- NiRh3 in I4/mmm: r²SCAN net moment 0.44 μB/atom
- As₂Te₂S in C2/m: rev-vdW-DF2 net moment 0.00 μB/atom
- VMnP in Pnma: r²SCAN net moment 0.00 μB/atom
- AgCu₂AsS₄ in I4̄2m: r²SCAN net moment 0.00 μB/atom
- LaNi₄Ga in P6̄m2: r²SCAN net moment 0.00 μB/atom
- Sr₂SeCl₂ in P3̄m1: r²SCAN net moment 0.00 μB/atom
- Sc₂Ni₃Ga₅ in Cmc2₁: r²SCAN net moment 0.00 μB/atom
- HfMo₂ in P6₃/mmc: r²SCAN net moment 0.00 μB/atom
- CaGe in Cmcm: revTPSS net moment 0.00 μB/atom
- Co₈GeSi₂ in Immm: r²SCAN net moment 0.98 μB/atom
- NaSrBr₃ in R3̄: r²SCAN net moment 0.00 μB/atom
- Sr₂CoSi₂O₇ in C2/c: r2SCAN+U net moment 0.00 μB/atom; vs experimental value: Sr2CoSi2O7 (P-421m): saturation moment per atom 0.2917 μB (single crystal, in a saturating field, 2 K, high-field magnetization up to 32 T)
- NaBiHf2O6 in Imm2: HSE06 net moment 0.00 μB/atom
- 2H-tungsten(IV) telluride: r2SCAN+rVV10 net moment 0.00 μB/atom
- Co₃Zn₂Ge₂ in R3̄m: r²SCAN (remark: the magnetic order is undecided) net moment 0.08 μB/atom
- Hf₆RuGa₂ in P6̄2m: r²SCAN net moment 0.00 μB/atom
- diantimony pentaselenide (Sb₂Se₅) in Fdd2: r2SCAN+rVV10 net moment 0.00 μB/atom
- VO2(B) in C2/m: r2SCANh (remark: the magnetic order is undecided) net moment 0.33 μB/atom
- Cs₃CoF₅ in I4/mcm: HSE06 net moment 0.33 μB/atom
- Ca3VO6 in R-3: r²SCAN net moment 0.10 μB/atom
- AgAlTe2 in I-42d: r2SCAN+rVV10 net moment 0.00 μB/atom
- Hf₄C₃N in R3̄m: r²SCAN net moment 0.00 μB/atom
- Co₃Ni₁₃ in Amm2: r²SCAN net moment 0.94 μB/atom
- Ba₂BN₂Br in R3̄m: r²SCAN net moment 0.00 μB/atom